ordered HfSnS1.5Se2.5 (Pm), Se-site Cl (Cl_Se) (site 2 of 5), 1/10 substitution | PBE+D3(BJ) (remark: doubtful) | substitution energy E_sub: -1.24 eV
bcc Fe (111) surface, 4.8 Å thick film | optB88-vdW | workfunction: 3.80 eV [experiment: work function = 4.3 eV (single crystal, (111) face)]
In2Ga4PAs5 (Pmm2) | GGA-PBEsol | calculated occupied-unoccupied gap: 0.200 eV | calculated max. energy gap near E_F: 0.203 eV
ordered K0.5Li0.5NbSe2 (11-20) surface (P-3m1), 3.5 Å thick film | GGA-PBEsol | ⟨d_NN⟩: 2.616 Å | z_max − z_min of the slab's atomic positions: 2.936 Å | min. internuclear distance: 2.526 Å
Na3As-type Na3Sb | GGA-PBEsol | atomic volume: 28.7 Å³/atom [experiment: volume = 29.48 Å³/atom (diffraction)]
Bi3SbTe6, neutral Sb-on-Te antisite (Sb_Te) (site 1 of 6) in a sheet, 20-atom supercell | GGA-PBEsol (remark: doubtful) | total spin moment per cell: 0.194 Bohr magnetons | largest atomic spin magnetic moment: 0.030 Bohr magnetons
GeC (C2) | optB88-vdW | mean density of states in a window of roughly ±0.4 eV centred on E_F: 0.284 states/eV per atom
Mg3CuO4 (Pm-3m), Au substituting for Mg, 1 in 12 | r²SCAN | substitution energy E_sub: 8.80 eV
Cu3Au-type PtNi3 (111) surface, 4.2 Å thick film | PW91 | mean density of states in a window of roughly ±0.2 eV centred on E_F: 1.840 states/eV per atom | spin polarisation near the Fermi level: -79.13 % | largest atomic spin magnetic moment: 0.764 Bohr magnetons
Mg2AgCuSb2 (R3m), neutral Sb-on-Ag antisite (Sb_Ag), 24-atom supercell | GGA-PBE | mean density of states in a window of roughly ±0.4 eV centred on E_F: 0.260 states/eV per atom
rock-salt AgCl (Fm-3m), neutral Cl vacancy, 32-atom cell, Ag-rich | MACE-MPA-0+D3(BJ) (machine-learned potential) (remark: doubtful) | defect formation energy: 0.91 eV
Ca2NH (11-20) surface (P-3m1), 10.4 Å thick film | LAK | IP: 2.74 eV
NbSiAs (P4/nmm), (100) surface, 8.7 Å film | GGA-PBEsol | ⟨d_NN⟩: 2.563 Å | z_max − z_min of the slab's atomic positions: 6.978 Å | min. internuclear distance: 2.439 Å
ZrSnSe4 (110) surface (Imma), 10.9 Å thick film | RPBE | IP: 5.67 eV
MgTaNbO6 (P-421m), (101) surface, 8.4 Å film | r²SCAN | EA: 4.84 eV
Li3In (Fm-3m), (110) surface, 4.7 Å film | GGA-PBEsol (remark: doubtful) | mean density of states in a window of roughly ±0.2 eV centred on E_F: 0.418 states/eV per atom
MgLaAuAl (F-43m), (110) surface, 7.6 Å film | GGA-PBE | calculated energy gap: 0.00 eV
ZrTa3C4 (Pm-3m) | GGA-PBEsol (remark: doubtful) | mean density of states in a window of roughly ±0.4 eV centred on E_F: 0.317 states/eV per atom
MgAgAs-type TiPtGe (110) surface, 8.4 Å thick film | HSE (remark: doubtful: the step to a band edge, which was taken from another method's bands, may not hold here) | IP: 4.44 eV
CrB-type ZrNi | EAM (force field) (remark: doubtful: it relaxed to a cell whose proportions differ from the given one's by over 8%) | atomic volume: 15.8 Å³/atom [experiment: volume = 16.65 Å³/atom (diffraction)]
Zr2AlN MAX phase (10-10) surface, 8.5 Å thick film | r²SCAN | workfunction: 3.96 eV
LuBiAl2O6 (R3) | SevenNet-0 (machine-learned potential) | bulk modulus B: 143 GPa
ScN, slab model of the (001) surface, around 11 angstroms thick, outermost scandium swapped out for indium | LAK | IP: 4.01 eV
InAl2As3 (I-4m2) | DFT-LDA | unit-cell parameter a: 4.084 Å | c: 17.28 Å | theoretical density: 4.534 g/cm3 | ⟨d_NN⟩: 2.475 Å | min. internuclear distance: 2.450 Å
Na2CoSnO4 (010) surface (C2/m), 7.9 Å thick film | GGA-PBE | largest atomic spin magnetic moment: 2.482 Bohr magnetons
HfTi2N3 (Immm) | PET-OMAD-S (machine-learned potential) (remark: without LO-TO splitting) | highest-frequency Γ mode without LO–TO splitting: 590 cm⁻¹
ThReB4 (Cmmm) | PET-MAD-S 1.6 (machine-learned potential) | formation enthalpy: -0.63 eV per atom
Cu3Au-type VPt3 (111) surface, 13.6 Å thick film | MEAM (force field) | surface energy: 2.05 J/m^2
HfZrO4 (I41/a) | MACE-MPA-0 (machine-learned potential) | atomic volume: 11.5 Å³/atom
MgTa2O6 (Amm2) | PBE+U (remark: doubtful) | harmonic mean of the directional hole effective masses: 3.329 mₑ
LiAgMgC2O6 (P1) | GGA-PBE (remark: doubtful: it includes the strain energy of another functional's geometry) | Ag2MgC2O6–Li2MgC2O6 mixing energy (R-3 endmembers as reference): 21.39 meV atom⁻¹
ordered GaP0.2As0.4Sb0.4 (100) surface (Imm2), 8.3 Å thick film | RPBE+D3 | EA: 3.75 eV